## HfZrCl$_4$Br$_4$ [No. 3]
BEEF-vdW results
volume: 33.9 Å³/atom

## Y3TiO6 [R3]
GGA-PBEsol results
volume: 13.1 Å³/atom

## 4H-silver [No. 194]
CHGNet 0.3.0 (machine-learned potential) results
volume: 18.0 Å³/atom
experiment: volume 18.04 Å³/atom (diffraction)

## HfTi2C2N [P3m1]
GGA-PBEsol results
volume: 10.5 Å³/atom

## Mn3FePdNi5 [Pmm2]
r²SCAN results
remark: doubtful: it relaxed to a cell whose proportions differ from the given one's by over 8%
volume: 12.2 Å³/atom

## LaSbO4 [I41/a]
HSE06 results
volume: 14.3 Å³/atom

## InSeS [No. 8]
HSE06+D3(BJ) results
volume: 23.3 Å³/atom

## LaYZn₄Ga₄ [Cmmm, No. 65]
r²SCAN results
volume: 18.7 Å³/atom